Calculated properties

PbAg₂PBr [Cmmm, no. 65] was studied in DFT (LDA), where its density of electronic states g(E) within roughly 0.2 eV on either side of the Fermi level equals 0.344 states/eV per atom.
Within DFT-PBE, ordered Si₀.₅Ge₀.₅C₇ [Imm2, no. 44] (biaxially strained by +0.75% in the (100) plane) is found to have a unit-cell parameter a of 5.366 angstrom, a unit-cell parameter b of 5.499 angstrom, a unit-cell edge length c of 7.825 angstrom, a ρ of 3.867 g/cc, a mean NN distance of 1.608 angstrom and a shortest Si–neighbor distance in the first coordination shell of 1.760 angstrom.
W₃Ta [Fm-3m, no. 225] was studied in DFT-PBEsol, where its volume equals 16.1 Å3/atom.
When GaAs (F-43m) is measured, the volume is 22.59 Å³/atom (diffraction). gallium monoarsenide [P6₃/mmc, no. 194] was studied in MACE-MPA-0 (machine-learned potential), where its volume equals 19.5 Å3/atom.
ordered In₀.₆Al₀.₄P [Imm2, no. 44] was studied in DFT-PBEsol, where its volume equals 23.2 Å3/atom.
Ni₅CoFe₂ [Pmmm, no. 47] (biaxially strained by -2.4% in the (100) plane) was studied in MEAM (force field), where its strain-induced change in total energy equals 11.98 meV atom⁻¹ and its mean in-plane stress σ_∥ (positive = tensile) equals -7.343 GPa.
InB₃N₄ [Pmm2, no. 25] was studied in PBE+D3(BJ), where its volume equals 11.2 Å3/atom.
Within DFT (LDA), ZnHg₆S₇ [I-4m2, no. 119] is found to have a unit-cell parameter a of 4.056 angstrom, a unit-cell edge length c of 40.62 angstrom, a ρ of 7.423 g/cc, a mean NN distance of 2.482 angstrom, a shortest Zn–neighbor distance in the first coordination shell of 2.341 angstrom and a maximum distance from Zn to its first-shell neighbors of 2.341 angstrom.
VCaS₃ [P4mm, no. 99] (alternating spin-up and spin-down (110) planes) was studied in DFT-PBE, where its volume equals 22.9 Å3/atom.
A sheet of WSeTe (+2% in-plane uniaxial strain perpendicular to the shortest lattice vector, other dimensions fixed) was studied in MACE-MPA-0 (machine-learned potential), where its strain-induced change in total energy equals 4.560 meV atom⁻¹ and its uniaxial membrane stress (negative in compression) equals 2.125 N/m.
ordered In₀.₅Ga₀.₅TeH [Pmm2, no. 25] was studied in DFT-PBEsol, where its density of electronic states g(E) within roughly 0.2 eV on either side of the Fermi level equals 0.275 states/eV per atom.
ordered YGa₀.₅Al₀.₅O₃ [P-6m2, no. 187] was studied in mBJ, where its directionally averaged hole effective mass (harmonic mean) equals 1.454 m_e.